Computed values

[r2SCAN] Ba3P2F4 [C222_1]: formation energy = -3.10 eV/atom
[r2SCAN] Mo12Mn12C5 (molybdenum manganese carbide) [F-43m]: density = 8.41 g/cm³, energy above competing phases = 56 meV/atom, cohesive energy = 4.99 eV/atom, states at Fermi level = 0.69 per eV per atom
[r2SCAN] intermetallic HfZn3 [I4/mmm]: calculated band gap = 0.00 eV
[r2SCAN] bismuth oxide [C2/c]: volume = 15.9 Å³/atom [experiment: Bi2O3 (P-421c): volume 16.91 Å³/atom (diffraction)]
[r2SCAN] Ni2BeSi2 (nickel beryllium silicide) [P3m1]: density = 5.35 g/cm³, cohesive energy = 4.91 eV/atom, states at Fermi level = 0.223 per eV per atom
[r2SCAN] Ni4Si7C [P-43m]: density = 4.93 g/cm³, energy above competing phases = 374 meV/atom, cohesive energy = 4.92 eV/atom, states at Fermi level = 0.27 per eV per atom
[r²SCAN+rVV10] Ge3S5 [C222_1]: magnetic moment = 0.00 μB/atom
[r²SCAN+rVV10] Li12Mo6O23(O2) [P1], non-spin-polarized: density = 3.16 g/cm³, cohesive energy = 5.18 eV/atom